Within HSE06@PBE, CdMgSSe (No. 156) (+2.4% (10-10) biaxial strain, out-of-plane dimension fixed) is found to have a calculated minimum direct band gap of 1.973 eV.
zinc metastannate (ZnSnO<sub>3</sub>) (No. 155) (-2% (0001) biaxial strain) was studied in PBEsol+D3, where its calculated minimum direct band gap equals 1.212 eV. In experiments on unstrained ZnSnO3 (R-3), the optical gap is 3.7 eV (at an unstated temperature, by optical absorption).
GeSi<sub>3</sub>O<sub>8</sub> (No. 47) (shear strain of +2.25% between the [001] and [100] directions) was studied in GW (G₀W₀@PBE), where its calculated minimum direct band gap equals 6.630 eV.
Within HSEsol, SnWO5 (Amm2) is found to have a calculated minimum direct band gap of 1.641 eV.
Within HSE06@PBE, ZnCdS<sub>2</sub> (No. 8) ([001] axis strained uniaxially by -0.5%) is found to have a calculated minimum direct band gap of 2.558 eV.
Within HSE06@PBE, Ca2AlTaO6 (I4/m) (at 16 GPa) is found to have a calculated minimum direct band gap of 6.244 eV.
Within GGA-PBE, β-NaFeO2-type zinc germanium nitride (+2.4% (001) biaxial strain) is found to have a calculated minimum direct band gap of 1.466 eV. When unstrained ZnGeN2 (orthorhombic, Pna21) is measured, the band gap is 3.3 eV (direct).
Within HSE06@PBE, TlCs<sub>2</sub>SbBr<sub>6</sub> (No. 225) is found to have a calculated minimum direct band gap of 1.693 eV.